Computed values

Experimentally, bulk GaPO4 (P3121) has a band gap of 7.1 eV.
Task: estimate the HSE06@PBE result for a (100)-oriented GaPO4 surface (I-4) (film 9.9 angstroms in thickness).
Answer: theoretical band gap 5.1 eV

Q: What does PBE+D3(BJ) give for neutral V(S) (site 7 of 8) in NbW2MoS8 (P3m1) (36-atom host supercell, chemical potentials taken from the elemental phases)?
A: The E_f is 3.6 eV.

Task: estimate the DFT (PBEsol) result for a (11-20)-oriented Be3HgS2Se2 surface (R3m) (film 5.5 angstroms in thickness).
Answer: surface energy 0.3 J/m2

Experiment gives the (110) surface of GaSb (F-43m) an electron affinity of 4.06 eV (single crystal, (110) face, photoelectric threshold minus gap).
Task: estimate the DFT (PBEsol) result for a (110)-oriented GaSb surface (film 4.3 angstroms in thickness).
Answer: E_vac − E_CBM 3.9 eV

Q: What does HSE06@PBE give for a freestanding sheet of WMoS2Te2 (Cm) (1L)?
A: The theoretical band gap is 1.7 eV.

Task: estimate the PET-OMat-S (machine-learned potential) result for In3P2As (Imm2).
Answer: E_f -0.2 eV atom⁻¹

As measured, In (I4/mmm) has a mean surface energy of 0.674 J/m² (high temperature, near melting point).
Q: What does DFT (PBEsol) give for a (100)-oriented body-centered tetragonal In surface (film 3.8 angstroms in thickness)?
A: The surface energy is 0.6 J/m2.

Q: What does DFT (PBE) give for a (010)-oriented Na4SbVAs4 surface (I222) (film 14.0 angstroms in thickness) (remark: doubtful: the gap is so narrow that the bands may be crossed or inverted)?
A: The theoretical minimum direct band gap is 0.105 eV.

Task: estimate the PBE0 result for ordered W0.5Mo0.5Te2 (P-6m2).
Answer: theoretical width of the largest electronic gap close to E_F 1.891 eV and theoretical energy gap between occupied and unoccupied states 1.891 eV

Q: What does DFT (PBE) give for In2GaAlO6 (R3)?
A: The a-axis length is 5.227 angstrom and the unit cell dimension c is 14.22 angstrom.

Task: estimate the HSE06@PBE result for a freestanding sheet of BeCl2 (P-3m1) (4 layers thick).
Answer: E_vac − E_CBM 1.2 eV

In the lab, the (110) surface of InSb (F-43m) shows an electron affinity of 4.59 eV (single crystal, (110) face, photoelectric threshold minus gap).
Q: What does DFT-LDA give for a (110)-oriented InSb surface (film 13.7 angstroms in thickness)?
A: The E_vac − E_CBM is 4.2 eV.